Compound & Symmetry & System & measured & Method & Remark & Result \\
\hline
spinel silicon nitride & - & - & Si3N4 (P63/m): volume = 10.40 Å³/atom (295 K, diffraction) & r2SCAN & - & volume 8.2 A^3/atom \\
ScNi4As2 & P42/mnm & - & - & phonons alone in r2SCAN, at 300 K & - & electron mean free path λ at 300 K (r2SCAN, with any SOC correction) 5.3 nm; phonon contribution to the electrical resistivity at 300 K at the r2SCAN level, with any spin-orbit coupling (SOC) correction included 36.06 μΩ·cm \\
cinnabar-type mercury selenide & - & - & HgSe (F-43m): highest zone-centre phonon = 132 cm⁻¹ (far-infrared reflectivity) & a learned potential, harmonic, on a structure that the potential relaxed and DFT didn't & - & wavenumber of the lowest-lying q = 0 optical phonon computed with an ML potential (negative for an unstable mode) 30 1/cm; MLIP highest zone-center phonon frequency without the non-analytical correction 228 1/cm; lowest vibrational wavenumber among modes that double the unit cell (machine-learned force field, negative when imaginary) 20 1/cm; most negative phonon frequency (MLIP, 0 if no imaginary modes) 0 1/cm; maximum phonon frequency (machine-learning potential) 240 1/cm; mean phonon frequency ⟨ω⟩ (MLIP) 107 1/cm \\
rhombohedral NaZr$_{2}$AsTe$_{2}$ & R$\bar{3}$m, #166 & - & - & r2SCAN & - & formation energy from the elements -1.24 eV atom⁻¹ \\
orthorhombic LaBiSb & Cmce, #64 & - & - & r2SCAN+rVV10 & - & formation energy from the elements -0.99 eV atom⁻¹ \\
WMnB2 & Amm2 & - & - & r2SCAN & - & total magnetic moment per atom 0.00 μB per atom \\
tetragonal BaIrIn$_{6}$ & P4/mmm, #123 & (103) facet & - & r2SCAN & - & surface energy per unit area 0.76 J/m² \\
TiNbAlC & P63mc & (0001) surface & - & r2SCAN & - & surface energy per unit area 2.27 J/m² \\
LaRhBi2 & P4/nmm & - & - & r2SCAN+rVV10 & the magnetic order is undecided & total magnetic moment per atom 0.11 μB per atom \\
rhombohedral Mg$_{3}$In$_{2}$Se$_{6}$ & R3, #146 & - & - & Boltzmann equation in r2SCAN+rVV10 & - & fraction of the phonon thermal conductivity carried by interband tunneling at 300 K (r2SCAN BTE) 2.00 %; ratio of κ$_{L}$ in the most conductive direction to that in the least conductive at 300 K (Boltzmann transport, r²SCAN) 1.21; smallest eigenvalue of the κ$_{L}$ tensor at 300 K (r2SCAN-BTE) 3.21 W m⁻¹ K⁻¹; average relative linewidth ⟨Γ/ω⟩ at 300 K from the r2SCAN phonon Boltzmann equation 1.30 %; directionally averaged lattice thermal conductivity κ$_{L}$ at 300 K from the r2SCAN phonon BTE 3.43 W m⁻¹ K⁻¹ \\
CaSc2O4 & Cmcm & - & CaSc2O4 (Pnma): density = 3.89 g/cm³ & PBE0 & - & calculated direct gap E$_{g}$^dir 5.48 eV; mass per unit volume 3.89 g/cc; decomposition energy (negative if stable) 17 meV atom⁻¹ \\
tetragonal Ru$_{2}$Al$_{3}$ & I4/mmm, #139 & - & - & r2SCAN & - & line resistivity at 8 nm linewidth and 300 K (square cross-section, r2SCAN with any spin-orbit coupling correction) 15.6 μΩ·cm; τ$_{Drude}$(300 K) 30.0 fs; phonon-limited resistivity at 77 K from the Ziman formula (r2SCAN, including any spin-orbit correction) 0.91 μΩ·cm; ħω_p (r²SCAN) 4.41 eV; d ln ρ$_{e}$-ph/dT at T = 300 K (r2SCAN, SOC-corrected where applicable) 0.397 % per K; resistivity along the most resistive direction divided by that along the least resistive (r²SCAN, any spin-orbit correction included) 3.33 \\